crystal & space group & case & method & remark & result & measured \\
\hline
zinc-blende GaAs & F-43m & -1.5% biaxial strain in the (111) plane & HSE06@PBE & - & theoretical electronic band gap 1.24 eV & unstrained GaAs (sphalerite, F-43m): band gap 1.42 eV (298 K) \\
3C-SiC & F-43m & +2% uniaxial strain along [110] & r2SCAN meta-GGA & - & hole conductivity effective mass (directional harmonic mean) 0.475 mₑ; strain energy 5.558 meV/atom; σ (uniaxial, tension positive) 9.215 GPa & unstrained SiC (3C, F-43m): hole mass 0.45 m_e \\
BaAlGeH & P3m1 & (0001) biaxial strain, ε = -2% & HSE06@PBE & - & theoretical min. direct gap 1.831 eV & - \\
Ti2RuMo & P4/mmm & - & DFT (PBEsol) & without LO-TO splitting & top zone-centre optical mode 330 cm-1 & - \\
MgZn2Se3 & I-4m2 & - & DFT (PBEsol) & - & lowest Γ-point phonon frequency excluding acoustic modes (imaginary reported as negative) 59.11 cm-1; average ε_∞ 6.377; average lattice thermal conductivity at 300 K 11.91 W/(m·K); lattice contribution to the thermal conductivity normal to the c axis at 300 K 13.27 W/(m·K); isotopically pure lattice thermal conductivity κ_pure at 300 K, averaged over x, y and z 12.39 W/(m·K); direction-averaged n(0) 2.525 & MgZn2Se3 (alloy, P63mc): thermal conductivity 2.287 W/(m K) (295 K, photopyroelectric calorimetry) \\
Ge3Si & P-4m2 & +3% biaxial strain in the (001) plane & Tersoff (force field) & - & strain energy 17.88 meV/atom; avg. in-plane stress (+ = tension) 4.185 GPa & - \\
B3 beryllium selenide & - & uniaxial strain ε = -0.75% along [111] & DFT (PBEsol) & - & unit cell dimension a 5.126 angstrom; density ρ 4.338 g/cc; average nearest-neighbor distance 2.213 angstrom; shortest Be–neighbor distance in the first coordination shell 2.213 angstrom; longest Be–neighbour distance in the first coordination sphere 2.222 angstrom; average transverse strain 0.131 % & unstrained BeSe (sphalerite, F-43m): a = 5.139 Å (298 K), density 4.315 g/cm³ \\
zinc-blende boron phosphide & F-43m & uniaxial strain ε = +1.5% along [111] & WC & - & average volume per atom 11.9 Å^3/atom & unstrained BP (F-43m): volume 11.68 Å³/atom (diffraction) \\
SrAg2Sn2 & I4/mmm & - & DFT (PBEsol) & - & N(E) within ~0.2 eV of E_F 0.326 states/eV per atom & - \\
AgAl3 & Cmmm & - & PET-OMAD-S (machine-learned potential) & without LO-TO splitting & top zone-centre optical mode 304 cm-1 & - \\
C15 LaRh2 & Fd-3m & - & r²SCAN+SOC & - & heat of formation -0.73 eV atom⁻¹ & - \\
antifluorite Li2Se & Fm-3m & - & SCAN & - & lowest Γ-point phonon frequency excluding acoustic modes (imaginary reported as negative) 282.6 cm-1 & - \\